Computed values

| crystal | space group | theory | remark | result | lab value |
|---|---|---|---|---|---|
| chalcopyrite ZnGeP2 | I-42d | r2SCAN+D3 | the highest of several in any direction | LO(Γ) frequency 409 cm^-1 | - |
| monoclinic PbCrO₄ | - | r2SCAN | - | lattice parameter a 6.799 Å; b 7.435 Å; unit cell dimension c 8.736 Å; β 127.11 ° | b = 7.41, c = 6.779 Å (monazite-type monoclinic, 300 K, P21/n setting, powder XRD, on the paper's own axes) |
| sodium beta-alumina (NaAl₁₁O₁₇) | - | HSE06+D3 | - | ΔH_f -3.1 eV per atom | - |
| orthorhombic Ni1 Si3 Y1 | Cmmm | r2SCAN+D4 | - | v_L 7.36 km s⁻¹; shear wave velocity 4.47 km s⁻¹; Debye temp. 581 K | Debye temperature = 466 K (orthorhombic Cmmm, single crystal, calorimetric, thermal relaxation calorimetry) |
| CaB6 | Pm-3m | AM05 | - | ΔH_f -0.4 eV per atom | formation enthalpy = -28.6 kcal/mol (298 K) |
| orthorhombic Fe1 Si2 | Cmce | MS2 | - | cell volume per atom 12 Å³/atom | volume = 12.54 Å³/atom (diffraction) |
| tetragonal La2 O2 Te1 | I4/mmm | rVV10 | - | cell volume per atom 23 Å³/atom | volume = 22.26 Å³/atom (diffraction) |
| ilmenite NaBiO₃ | - | r2SCAN | - | ΔH_f -1.3 eV per atom | - |